With DFT (LDA), we obtain for α-ditantalum carbide in No. 164 (-0.8% equibiaxial strain in (11-20)) a volume of 13.3 Å³ per atom. Experimentally, unstrained Ta2C (P-3m1) has a volume of 13.77 Å³/atom (293 K, diffraction).
Calculations on Ni<sub>2</sub>AuGa in No. 123 (-1.2% equibiaxial strain in (001)) with r²SCAN-L yield a volume of 13.1 Å³ per atom.
With PET-OMat-S (machine-learned potential), we obtain for rock-salt PbSe in Fm-3m a volume of 30.0 Å³ per atom. As measured, it has a volume of 28.67 Å³/atom (298 K, diffraction).
With HSE06+D3(BJ), we obtain for N in C2/c (at 4 GPa) a volume of 14.6 Å³ per atom.